Calculated properties

crystal; symmetry; case; theory; remark; result; experimental value
C4H6N2S2Ge; Pmmn; -; r2SCAN+D3(BJ); -; E_f -0.08 eV/atom; -
Sc4AsTe4; C2/m, #12; -; PBEsol; -; average volume per atom 25.2 Å³/atom; -
Zn4IrMn; C2/m, #12; uniaxially strained by +1.5% along [100], zero transverse strain; PBEsol+DMFT; -; "max. long-lived d moment (PM state) 3.358 μ_B; largest instantaneous d-shell magnetic moment 3.503 μ_B"; -
Sn5In2Ti4Ge; Cm, #8; -; vdW-DF-C09; doubtful: it includes the strain energy of another functional's geometry; E_f -0.21 eV/atom; -
Ru2YBP; Cmcm, #63; -; MACE-MPA-0 (machine-learned potential); -; "G_VRH 65.18 GPa; E_VRH 174.3 GPa; Poisson's ratio νH in the Hill approximation 0.337; speed of sound (longitudinal, polycrystalline) 6.022 km/s; shear sound speed (polycrystalline) 2.986 km/s; Debye temperature ΘD from the average sound velocity 403.5 K"; -
Y2Au4In3; P-3m1; -; PET-OMat-S (machine-learned potential); -; "G_VRH 17.33 GPa; E_VRH 48.21 GPa; single-crystal elastic constant C11 113.3 GPa; single-crystal elastic constant C12 63.28 GPa; single-crystal elastic constant C13 57.15 GPa; single-crystal elastic constant C33 89.42 GPa"; -
chlorine; C2/m, #12; -; HSE06+D3; -; "density 1.803 g/cm³; average nearest-neighbour interatomic distance 1.968 Å; cell parameter along the b axis 4.053 Å; lattice parameter c 9.508 Å; conventional unit-cell parameter β 110.3 °; shortest Cl–X distance (X any atom) 1.966 Å"; Cl2 (solid, Cmce): density 2.03 g/cm³ (solid state)
chromium sulfur bromide; C2/m, #12; -; rVV10; -; magnetic moment per atom 1.00 μB per atom; CrSBr (orthorhombic layered van der Waals, Pmmn): saturation moment per atom 0.9167 μB (single crystal, in a saturating field, magnetization)
RhNi3Ag2; Amm2; -; PET-OMat-S (machine-learned potential); without LO-TO splitting; highest-frequency Γ mode without LO–TO splitting 231 cm-1; -
cuprous telluride; Cmcm, #63; under biaxial strain of +1% in the (010) plane; rVV10; -; "electronic density of states near the Fermi level (within about 0.2 eV) 0.450 states/eV per atom; strain energy 0.433 meV per atom; average in-plane stress (tensile positive) 0.318 GPa"; -
alpha-titanium; -; -; r²SCAN; -; average volume per atom 17.3 Å³/atom; volume 17.66 Å³/atom (diffraction)
Ti2Hf3S5Se5; Cm, #8; -; r2SCAN+D3(BJ); -; average volume per atom 22.7 Å³/atom; -
ordered TiTa0.5Nb2.5; P42/mmc, #131; -; PET-MAD-S 1.6 (machine-learned potential); -; lowest Γ-point phonon frequency excluding acoustic modes (imaginary reported as negative) 73.53 cm-1; -
CoAg2Cu2; I4/mmm; -; PBEsol; -; "single-crystal elastic constant C44 73.76 GPa; Poisson's ratio νH in the Hill approximation 0.363; speed of sound (longitudinal, polycrystalline) 4.585 km/s; shear sound speed (polycrystalline) 2.124 km/s; Debye temperature ΘD from the average sound velocity 300.6 K"; -
HfY5N6; C2/m, #12; at 5 gigapascals; PBEsol; -; electronic density of states near the Fermi level (within about 0.4 eV) 0.119 states/eV per atom; -
Sc2S2Se; R-3m, #166; -; rev-vdW-DF2; -; "density 3.483 g/cm³; average nearest-neighbour interatomic distance 2.551 Å; a 3.771 Å; lattice parameter c 27.05 Å; average Sc-site bond length (6 nearest neighbors) 2.656 Å"; -
Ag4Tl4S6TeSe; P1; -; LDA; -; calculated E_gap 0.00 eV; -
VPt3; P63/mmc; -; r²SCAN; -; "electronic density of states near the Fermi level (within about 0.2 eV) 0.880 states/eV per atom; electron spin polarization in an energy window around EF 50.84 %; G_VRH 83.72 GPa; E_VRH 226.8 GPa; max. atomic spin moment ms 1.224 μ_B; total energy with respect to the Pm-3m structure 26.93 meV per atom"; VPt3 (phase not stated): ordered moment 1 μB (for V, 1.7 K, atomically ordered)
Mg2SbPO6; Cmcm, #63; -; r²SCAN; -; calculated minimum direct band gap 3.828 eV; -
Hg2MgS3; Cm, #8; Imm2 ordering; r²SCAN; -; "median of the energy distribution of optical transitions 4.997 eV; relative energy E_rel (reference: Cc ordering) -0.035 meV per atom"; -
anatase titania; I41/amd, #141; -; RPA@r2SCAN; -; E_f -3.19 eV/atom; formation enthalpy -939.7 kJ/mol (anatase, 298 K)
Pb3SnSeSTe2; Pm; Pm order with 20% unlike pairs; SevenNet-0 (machine-learned potential); -; average volume per atom 31.4 Å³/atom; -
rhombohedral LaFeO3; R-3c; +2% uniaxial strain along [11-20], other dimensions held; r²SCAN; doubtful: the cells may differ in a second way, such as a distortion that only some of them made, so their differences needn't come from the stated change; calculated E_gap 0.00 eV; -
HfRb4Se4; I-42m, #121; under biaxial strain of +2.25% in the (001) plane; PBEsol; -; average volume per atom 49.4 Å³/atom; -
Sn2TaS6; R-3, #148; in the VSn2S6 lattice; r2SCAN+rVV10+SOC; -; electronic density of states near the Fermi level (within about 0.2 eV) 0.207 states/eV per atom; -
Lu2S2Te; Immm, #71; -; LDA; -; calculated minimum direct band gap 1.977 eV; -
ordered SnSe0.5Te0.5; Pmn21, #31; -; vdW-DF3-opt1; -; average volume per atom 29.1 Å³/atom; -
ordered Hf2.5Zr0.5C; C2, #5; -; PBEsol; -; E_f -0.46 eV/atom; -
GaS2; P-1, #2; -; BEEF-vdW; -; calculated E_gap 0.99 eV; -
RbFeCl3; Pm-3m; -; r²SCAN; -; "shear sound speed (polycrystalline) 2.531 km/s; Debye temperature ΘD from the average sound velocity 290.6 K"; -
SiP2O6F2; P-3; -; GLLB-SC; doubtful; harmonic mean of the directional hole effective masses 3.463 m_0; -
A15 CoV3; -; uniaxial [001] strain of -2%; r2SCAN+rVV10; -; "electronic density of states near the Fermi level (within about 0.2 eV) 0.642 states/eV per atom; strain energy 6.396 meV per atom; axial stress under uniaxial loading (tensile positive) -8.360 GPa"; -